Simulation summary

TiMo2Al8 (Cm, #8) by vdW-DF3-opt2 => N(E) within ~0.4 eV of EF 0.453 states/eV per atom
Mn3Ga4 (R-3m) by HISS => N(E) within ~0.4 eV of EF 0.278 states/eV per atom, DOS spin polarization near EF -16.94 %, highest spin magnetic moment among all atomic sites 3.869 Bohr magnetons
Y2Sc3In3N8 (P-4m2, #115), C_{N} defect (next to 2 In, 2 Sc and 2 Y), on 1 of 16 sublattice sites by rev-vdW-DF2 => computed HOMO-LUMO gap 0.000 eV
ZrTiAg (110) (I4mm, #107), film thickness 8.7 Å by EAM (force field) => γ_surf 1.38 J/m2
K2HgGeSe4 (I-42m, #121) by r²SCAN => cell volume per atom 28.0 A^3/atom
HfZrB4 (11-20) (P6/mmm, #191), film thickness 9.4 Å by r²SCAN+SOC (remark: doubtful: it includes the strain energy of another functional's geometry) => γ_surf 3.68 J/m2
La9Ru4In5 (I4/mmm, #139), Ru_{i}^{×} defect, 36-atom supercell, elemental reference states by r²SCAN => formation energy E_f 0.64 eV
Y3Ru2Ni (P4/mmm, #123) by PET-OMat-S (machine-learned potential) (remark: without LO-TO splitting) => ω_max(Γ) 206 1/cm
ZnS (P3m1), Ge substituting for Zn (site 1 of 8), 1 in 24 by HSE06 (remark: doubtful: it includes the strain energy of another functional's geometry) => ΔE_sub 2.71 eV
SrCaAg3 (001) (Cmcm, #63), film thickness 9.3 Å by r²SCAN => work function 3.17 eV
BiInNi2O6 (R3), neutral O vacancy (next to 2 Ni), 40-atom cell by PBEsol+DMFT => maximum long-time d-shell magnetic moment in the paramagnetic phase 1.689 Bohr magnetons, maximum equal-time d-shell moment 1.802 Bohr magnetons
Cd2ZnSe3 (10-10) (P31m, #157), film thickness 18.8 Å by r²SCAN => average nearest-neighbor distance ⟨dNN⟩ 2.515 Å, film thickness measured between the outermost atomic centers 17.44 Å, minimum interatomic distance 2.375 Å
Ag5Al6 (C2/m, #12), Cd_{Al} defect (next to 2 Ag and 10 Al), on 1 of 18 sublattice sites by PBEsol (remark: doubtful) => ΔE_sub 0.51 eV
K3LaBr6 (11-20) (R-3, #148), film thickness 12.4 Å by HSE06 => computed smallest direct gap 4.772 eV
Sr2YS3 (P-3m1, #164), Xe_{i}^{×} defect, 24-atom supercell, elemental reference states by PET-OMAD-S (machine-learned potential) => formation energy E_f 7.41 eV
YIr2O6 (P-31m, #162) by HSE06 (remark: not the ground state) => highest spin magnetic moment among all atomic sites 0.762 Bohr magnetons
Ca2Cu2PAs (P-6m2), (11-20) surface, 8.1 Å film by BEEF-vdW => γ_surf 0.98 J/m2
AuAg4In (010) (Cmmm, #65), film thickness 12.5 Å by HSE12 (remark: doubtful: it includes the strain energy of another functional's geometry) => γ_surf 0.94 J/m2
CaH2O2-II, V_{O}^{×} defect (5-fold site), 40-atom supercell, elemental reference states by SevenNet-l3i5 (machine-learned potential) => formation energy E_f 4.18 eV
Ga3AlNAs3 (Pm, #6), V_{Ga}^{×} defect (site 3 of 3), 32-atom supercell, elemental reference states by vdW-DF2 => formation energy E_f 1.59 eV
MgYAu2Zn2 (P-3m1), (11-20) surface, 6.7 Å film by HSE06 => work function 4.10 eV
Sr3Cu4Al2 (C2/m, #12), Y_{Sr} defect (15-fold site), on 1 of 9 sublattice sites by PBEsol => N(E) within ~0.4 eV of EF 0.518 states/eV per atom
Sr4PbO5 (I4, #79), V_{O}^{×} defect (5-fold site), 40-atom supercell, elemental reference states by HSE06 => formation energy E_f 4.25 eV
3R beta-CuCNS (R3m), Te substituting for Cu, 1 in 8 by PBEsol => computed widest DOS gap near the Fermi level EF 0.955 eV, computed HOMO-LUMO gap 0.117 eV; vs experiment: undoped CuCNS (beta, hexagonal (rhombohedral), R3m): band gap 3.6 eV (powder, UV-visible absorption)